1. LiInCl4 (R-3m), pressure: 2 GPa: GGA-PBE volume per atom 22.2 Å3/atom
2. wurtzite gallium(III) phosphide (P63mc), (0001)-plane biaxial strain: -1%: GGA-PBE volume per atom 20.5 Å3/atom [measured: unstrained GaP (F-43m): volume 20.24 Å³/atom (diffraction)]
3. InGa2AlO6 (R3), -0.5% uniaxial strain along [1-100]: SevenNet-0 (machine-learned potential) volume per atom 10.5 Å3/atom
4. TiCoMoAl (F-43m), lattice fixed to that of TiWMoAl: GGA-PBEsol near-Fermi-level density of states (DOS, window half-width ≈ 0.2 eV) 1.101 states/eV per atom, spin polarisation near the Fermi level -12.73 %, maximum atom-resolved spin moment 1.496 μ_B
5. Ge2N2O (Cmc21), (100)-plane biaxial strain: +2%: GGA-PBE effective mass of electrons 0.30 m_e
6. WSTe (P-6m2), pressure: 3 GPa: optB88-vdW volume per atom 21.2 Å3/atom
7. Fe2PtNi (Pmm2), (010)-plane biaxial strain: -1.5%: EAM (force field) volume per atom 11.5 Å3/atom
8. InAl2N3 (Cmc21), (001)-plane biaxial strain: +1%: GGA-PBE effective mass of electrons 0.24 m_e
9. delta-molybdenum mononitride (P63mc): GGA-PBEsol near-Fermi-level density of states (DOS, window half-width ≈ 0.4 eV) 0.403 states/eV per atom
10. wurtzite gallium(III) nitride: GGA-PBE isotropic shear modulus μ (Hill approximation) 98.41 GPa, Young's modulus (Voigt–Reuss–Hill average) 250.5 GPa, C11 327.3 GPa, C12 128.7 GPa, C13 96.31 GPa, C33 354.1 GPa [measured: shear modulus 118 GPa, Young's modulus 287 GPa (wurtzite), C11 390 GPa (wurtzite), C12 145 GPa (wurtzite, single crystal, bulk), C13 106 GPa (wurtzite, single crystal, bulk), C33 398 GPa (wurtzite)]
11. Lu8Te (P-62m), -3% uniaxial strain along [11-20]: r2SCAN meta-GGA unit cell dimension a 8.936 Å, unit cell dimension c 3.713 Å, ρ_calc 10.07 g/cm³, ⟨dNN⟩ 3.167 Å, shortest Te–neighbor distance in the first coordination shell 3.054 Å, largest Te–ligand distance in the first coordination shell 3.713 Å [measured: unstrained Lu8Te (P-62m): a = 9, c = 3.687 Å (diffraction)]
12. Co3Fe (Pm-3m): AM05 near-Fermi-level density of states (DOS, window half-width ≈ 0.2 eV) 1.294 states/eV per atom, average vF 2.612 10⁵ m/s, spin polarisation near the Fermi level -37.66 %, maximum atom-resolved spin moment 2.440 μ_B
13. ScInO3 (R32): GGA-PBE formation energy -2.51 eV per atom
14. AlB3N2As2 (Pmm2), at 4 GPa: PBEsol+SOC (remark: doubtful) mh* (harmonic average over directions) 0.349 m_e
15. AuAg (P-6m2): DFT-LDA electronic density of states at the Fermi level N(EF) 0.303 states/eV per atom, average vF 12.33 10⁵ m/s
16. MoReS4, sheet: GGA-PBEsol lowest Γ-point phonon frequency excluding acoustic modes (imaginary reported as negative) 114.9 1/cm